Computed values

formula, space group, system, theory, remark, result, lab value
orthorhombic Rb2CaSnIBr5, No. 47, -, DFT (PBEsol), -, harmonic average of the effective mass of holes over crystal directions 0.137 mₑ, -
trigonal magnesium cadmium zinc oxide (Mg3CdZn2O6), No. 156, -, DFT (r2SCAN), -, harmonic average of the effective mass of holes over crystal directions 1.276 mₑ, -
Sn5S2Se3, R-3m, -3% uniaxial strain along [100], DFT (r2SCAN), -, cell volume per atom 25.8 Å3/atom, -
6H-ZnSe, P63mc, -, DFT (PBEsol), -, cell volume per atom 22.3 Å3/atom, ZnSe (F-43m): volume = 22.55 Å³/atom (diffraction)
trigonal Hg3Zn3S5Se, No. 156, -, DFT (PBEsol), -, theoretical bandgap 0.00 eV, -
rhombohedral ordered Mg0.5Zn0.5GeO3, No. 146, -, DFT (PBEsol), -, "stiffness matrix element C13 88.24 GPa; stiffness matrix element C33 270.6 GPa; stiffness matrix element C44 55.63 GPa; polycrystalline Poisson's ratio ν (Hill average) 0.303; speed of sound (longitudinal, polycrystalline) 7.148 km s⁻¹; transverse acoustic velocity vT in polycrystalline form 3.803 km s⁻¹", -
orthorhombic Mn-Fe-Co compound MnFe2Co, No. 47, -2.25% strain applied along the [100] axis, MEAM (force field), -, E_strained − E_unstrained 1.873 meV/atom; uniaxial stress σ (positive in tension) -2.359 GPa, -
rhombohedral Mg-Ag-Cd-Sn compound MgAg4Cd2Sn, No. 166, -0.5% strain applied along the [0001] axis, DFT (PBE), -, "near-Fermi-level density of states (DOS, window half-width ≈ 0.2 eV) 0.270 states/eV per atom; E_strained − E_unstrained 0.238 meV/atom; uniaxial stress σ (positive in tension) -0.413 GPa", -
VMoN2, P63/mmc, +1.6% biaxial strain in the (0001) plane, DFT (PBE), -, unit-cell edge length a 2.840 Å; cell parameter along the c axis 10.97 Å; D_calc 7.580 g cm⁻³; mean nearest-neighbour distance 2.111 Å; min. V–1NN distance 2.084 Å; d_max from V to its first coordination shell 2.084 Å, -
zinc-blende BP, F-43m, +0.8% biaxial strain in the (001) plane, DFT (PBE), -, lowest zone-centre optic mode frequency (negative when imaginary) 788.7 cm⁻¹; one-third of the trace of the high-frequency dielectric tensor 9.201, "unstrained BP (zinc-blende, F-43m): electronic permittivity = 8.2"
GeSnO4, Cmmm, -, DFT (PBE), -, theoretical smallest valence-to-conduction band gap at the same k-point 0.628 eV, -
CrPtO2, C2/m, +2% biaxial strain in the (010) plane, DFT (PBEsol), doubtful: the result may have an error that comes from the set-up or the analysis, largest local magnetic moment (spin contribution) 2.177 μB, -
monoclinic sodium zinc oxide (Na2Zn2O3), No. 14, -2.4% (100) biaxial strain, DFT (r2SCAN), -, effective mass of electrons 0.28 mₑ, -
B27-titanium monoboride, -, -, DFT (PBEsol), -, "near-Fermi-level density of states (DOS, window half-width ≈ 0.2 eV) 0.495 states/eV per atom", -
monoclinic zirconia, -, +1% (001) biaxial strain, DFT (PBEsol), doubtful, harmonic average of the effective mass of holes over crystal directions 2.566 mₑ, -
rhombohedral Cs4ZrGeCl12, No. 166, -, PET-OMat-S (machine-learned potential), -, lowest zone-centre optic mode frequency (negative when imaginary) 22.45 cm⁻¹, -